{"formula": "VTaNbC3 (010)", "sg": "#44", "case": "thickness t = 4.4 Å", "xc": "DFT-PBEsol", "E_surf [J/m2]": 1.78}
{"formula": "TaSiC2", "sg": "#186", "case": "Fe(Si) defect, on 1 of 8 sublattice sites", "xc": "DFT-PBE", "DOS within ~0.4 eV of EF [states/eV per atom]": 0.357, "spin polarization P close to the Fermi level [%]": -3.55, "M_tot per cell [Bohr magnetons]": 2.887, "maximum spin magnetic moment on a single atom [Bohr magnetons]": 2.415}
{"formula": "OsRuB4 (110)", "sg": "#25", "case": "thickness t = 12.2 Å", "xc": "vdW-DF", "DOS within ~0.2 eV of EF [states/eV per atom]": 0.302}
{"formula": "TaNbTiN3", "sg": "#143", "case": "V(Ti)^{0} defect, 36-site supercell", "xc": "DFT-PBEsol", "DOS within ~0.4 eV of EF [states/eV per atom]": 0.300}
{"formula": "2H-TaS2", "sg": "#194", "expt.": "formation enthalpy = -354 kJ/mol (powder, Kubaschewski's thermochemical tables)", "xc": "PBE+D3(BJ)", "ΔEf [eV/atom]": -1.19}
{"formula": "SnAl2GeO6", "sg": "#146", "xc": "DFT-PBEsol", "hole effective mass (harmonic mean over directions) [m0]": 1.553}
{"formula": "Ta2O5", "sg": "#65", "case": "N(O) defect (site 3 of 3), x_N = 10%", "xc": "DFT-PBE", "M_tot per cell [Bohr magnetons]": 1, "maximum spin magnetic moment on a single atom [Bohr magnetons]": 0.737}
{"formula": "NbWMo2S8", "sg": "P1", "case": "neutral S vacancy (site 6 of 8), 24-atom cell, from the pure elements", "xc": "DFT (LDA)", "remark": "doubtful: it includes the strain energy of another functional's geometry", "formation enthalpy [eV]": 3.43}
{"formula": "In3Al2As2Sb3", "sg": "#160", "xc": "PET-MAD-S 1.6 (machine-learned potential)", "lowest optical phonon frequency at Γ (imaginary shown as negative) [cm^-1]": 28.33}
{"formula": "YCuAsP", "sg": "P4/nmm", "case": "(100) surface, 7.6 Å film", "xc": "DFT-PBEsol", "mean nearest-neighbor separation [Å]": 2.464, "extent of the slab's atomic coordinates along the surface normal [Å]": 6.013, "shortest nearest-neighbor distance [Å]": 2.215}
{"formula": "Ga2Al4PAs5", "sg": "#8", "case": "V(Al)^{0} defect (site 4 of 4), 36-site supercell", "xc": "AM05", "calculated largest energy gap near the Fermi level [eV]": 1.010, "calculated HOMO-LUMO energy gap ΔEHL [eV]": 0.000}
{"formula": "ordered Mg0.5Zn0.5O", "sg": "#187", "xc": "MACE-MPA-0 (machine-learned potential)", "V/N [Å³ per atom]": 11.5}
{"formula": "AuCd-type MoIr", "expt.": "volume = 14.64 Å³/atom (diffraction)", "xc": "DFT-PBE", "V/N [Å³ per atom]": 15.0}
{"formula": "BiSbSTe2 (010)", "sg": "#12", "case": "thickness t = 6.3 Å", "xc": "DFT (LDA)", "EA [eV]": 4.79}
{"formula": "MgS (10-10)", "sg": "#186", "case": "thickness t = 6.9 Å", "xc": "DFT-PBEsol", "mean nearest-neighbor separation [Å]": 2.374, "extent of the slab's atomic coordinates along the surface normal [Å]": 6.707, "shortest nearest-neighbor distance [Å]": 2.330}
{"formula": "TiPtSiGe (100)", "sg": "#31", "case": "thickness t = 5.4 Å", "xc": "DFT-PBEsol", "DOS within ~0.2 eV of EF [states/eV per atom]": 0.691}